Computed values

rhombohedral Li₂Mg₂Cu (R3̄m), (011̄8) facet
functional: r2SCAN
surface energy σ: 0.8 J m-2

HoFe4Al8 (I4/mmm), (101) surface
functional: r2SCAN
surface energy σ: 1.9 J m-2

orthorhombic YSn₂ (Cmcm), (130) facet
functional: r2SCAN
work function φ: 3.9 eV

triclinic CsSnS₃ (P1̄)
functional: DD-r2SCANH with spin-orbit coupling
Eg^dir − Eg (DD-r2SCANH): 0.07 eV

triclinic Zn₇Hf₈SbF₄₈ (P1̄)
functional: PBE0
remark: the magnetic order is undecided
magnetization M: 0.0 μB per atom

cubic ZnBe₂₆Se₂₇ (F4̄3m)
functional: HSE06
theoretical VBM–CBM gap: 3.5 eV

triclinic CaZn₁₅Nb₈N₂₄ (P1)
functional: r2SCANh
volume per atom: 13 Å³ per atom

monoclinic AgMgGaTe₃ (Cm)
functional: HSE06+D3
volume per atom: 30 Å³ per atom

PbIn2S4 (Pnma)
functional: r2SCAN+rVV10
volume per atom: 22 Å³ per atom
observed: volume 22.13 Å³/atom (diffraction)

cubic CaCu₃Mn₂Ru₂O₁₂ (Pn3̄), (110) facet
functional: r2SCAN
surface energy σ: 1.4 J m-2

BaSn2P2 (R-3m), (0001) surface
functional: r2SCAN+rVV10
surface energy σ: 0.3 J m-2

YVO4 (I41/amd)
functional: HSE06
theoretical direct band gap: 4.59 eV
mass per unit volume: 4.26 g/cc
energy relative to competing phases: -201 meV atom⁻¹
observed: band gap 3.8 eV (zircon, single crystal, optical absorption and reflectance), density 4.25 g/cm³ (zircon, calculated from X-ray cell)

orthorhombic SnIBr (Pnma)
functional: r2SCAN+rVV10
shear modulus μ: 9 GPa
E: 24 GPa

Ag2GaTe3 (Cc)
functional: r2SCAN
mass per unit volume: 6.01 g/cc
energy relative to competing phases: 41 meV atom⁻¹
energy of cohesion: 2.78 eV/atom
electronic density of states at the Fermi level N(EF): 0.51 per eV per atom

Sc3IrO6 (R-3)
functional: r2SCAN
ΔEf: -3.0 eV/atom

rhombohedral NaBa₃TaO₆ (R3̄c)
functional: r2SCAN
mass per unit volume: 6.47 g/cc
energy relative to competing phases: -70 meV atom⁻¹
energy of cohesion: 5.90 eV/atom

tetradymite (Bi2Te2S) (R-3m), (0001) surface
functional: the study of adsorption in HSE06+D4 (starting from r2SCAN+rVV10's structures)
remark: at this coverage
ΔE_ads of H (HSE06-D4): 1.41 eV

monoclinic K₄V₂O₇ (C2/m)
functional: HSE06
theoretical VBM–CBM gap: 5.1 eV

hexagonal NbSi₂, (112̄2) facet
functional: r2SCAN
work function φ: 4.5 eV
observed: NbSi2 (P6222): work function 4.19 eV (298 K)

tetragonal Lu₆Al₂C (P4/mmm), (201) facet
functional: r2SCAN+rVV10
surface energy σ: 1.6 J m-2

tetragonal Rh₄Zn₃Al (P4/mmm), (001) facet
functional: r2SCAN
S adsorption energy (r2SCAN): -2.648 eV

cubic Ni₃Ga₇ (Im3̄m), compare: structure
functional: LDA against the same structure relaxed again
LDA energy relative to the lower-energy structure reported for its trial: -5 meV atom⁻¹

tetragonal Ra₃Ru₂O₇ (I4/mmm)
functional: r2SCAN
remark: the magnetic order is undecided
largest atomic magnetic moment: 1.18 μB
Js: 0.27 T
spin polarization ratio at the Fermi energy (absolute value): 71 %
energy change from FM to the most stable non-FM ordering: 0.0 meV per magnetic atom

orthorhombic PuAl₄ (Imma)
functional: r2SCAN
shear modulus μ: 59 GPa
E: 142 GPa

hexagonal TaReSi (P6̄2m)
functional: r2SCAN
volume per atom: 15 Å³ per atom

orthorhombic ZrAu₃ (Pmmn)
functional: r2SCAN+rVV10
mass per unit volume: 15.73 g/cc
energy relative to competing phases: -20 meV atom⁻¹
energy of cohesion: 4.91 eV/atom
electronic density of states at the Fermi level N(EF): 0.48 per eV per atom

triclinic NiGe₂Te₂O₁₂ (P1̄)
functional: r2SCAN+U
remark: the magnetic order is undecided
magnetization M: 0.0 μB per atom

triclinic Pb₂₇Ti₂MoO₃₃ (P1)
functional: r2SCAN+rVV10
shear modulus μ: 21 GPa
E: 54 GPa

GdFeO3-type TbVO₃
functional: r2SCAN+rVV10
mass per unit volume: 7.68 g/cc
energy relative to competing phases: -74 meV atom⁻¹

monoclinic HoCl₂F (C2/c)
functional: HSE06
remark: 4f levels left out
theoretical VBM–CBM gap: 6.3 eV

orthorhombic MgCoSi₂ (Cmcm), (010) facet
functional: r2SCAN
remark: on (010), O next to Mg, H to Mg and Si
r2SCAN activation energy for dissociation of adsorbed H₂O: 0.36 eV
ETS for H₂O dissociation in r2SCAN: -0.666 eV

BaAg2GeTe4 (I-42m)
functional: r2SCAN
magnetization M: 0.0 μB per atom